Computed values

Formula, Symmetry, System, Functional, Remark, Long-wave refractive index by DMFT, experimental value
In2V2O7, C2/m, -, "r²SCAN+DMFT at 600 K with no U on the anions, paramagnetic, at long wavelengths", with a gap that is probably too wide, 3.022, -
Fe2O(BO3) warwickite, P21/c, "u: 4.0, double counting: following, bands: pbesol, kelvin: 600, wavelength: 633", "PBEsol+DMFT at 600 K with U = 4 eV and no U on the anions, paramagnetic, at long wavelengths", with a gap that is probably too wide, 1.978, -
cubic langbeinite Tl2Mn2(SO4)3, -, -, "PBEsol+DMFT at 600 K with no U on the anions, paramagnetic, at long wavelengths", -, 1.852, "refractive index 1.722 (powder, at 589 nm, grain immersion)"
melilite-type Ca2CoSi2O7, -, -, "PBEsol+DMFT at 600 K with no U on the anions, paramagnetic, at long wavelengths", -, 1.767, "refractive index 1.6764 (at 589 nm, greatest principal value)"
Mn3Se2S4, P3m1, -, "r²SCAN+DMFT at 600 K with no U on the anions, paramagnetic, at long wavelengths", -, 3.98, -
orthorhombic Ni3(AsO4)2, -, -, "r²SCAN+DMFT at 600 K with no U on the anions, paramagnetic, at long wavelengths", -, 1.97, -
BaCoO2, P3121, -, "PBEsol+DMFT at 600 K with no U on the anions, paramagnetic, at long wavelengths", -, 2.052, -
NiAsO3, P-31m, "double counting: following, bands: r2scan, kelvin: 600, wavelength: 633", "r²SCAN+DMFT at 600 K with no U on the anions, paramagnetic, at long wavelengths", -, 2.071, -
beta-Fe2O3, -, -, "PBEsol+DMFT at 600 K with no U on the anions, paramagnetic, at long wavelengths", -, 1.919, "Fe2O3 (hematite, R-3c): refractive index 3.22 (at 589 nm)"
MnPtSeO6, P-31c, -, "PBEsol+DMFT at 600 K with no U on the anions, paramagnetic, at long wavelengths", -, 2.58, -
CrPSe2S2, C2/m, -, "r²SCAN+DMFT at 600 K with no U on the anions, paramagnetic, at long wavelengths", -, 2.92, -
Sr2YFe2AlO7, Ima2, -, "PBEsol+DMFT at 600 K with no U on the anions, paramagnetic, at long wavelengths", -, 2.04, -
CoCO3, R-3c, -, "r²SCAN+DMFT at 600 K with no U on the anions, paramagnetic, at long wavelengths", -, 1.77, "refractive index 1.855 (calcite type, at 589 nm, in the basal plane)"
spinel ZnFe2O4, Fd-3m, "u: 4.0, double counting: following, bands: pbesol, kelvin: 600, wavelength: 633", "PBEsol+DMFT at 600 K with U = 4 eV and no U on the anions, paramagnetic, at long wavelengths", -, 2.125, "ZnFe2O4 (franklinite, Fd-3m): refractive index 2.36 (at 589 nm)"
calcite-type VBO3, R-3c, -, "r²SCAN+DMFT at 600 K with no U on the anions, paramagnetic, at long wavelengths", -, 2.07, -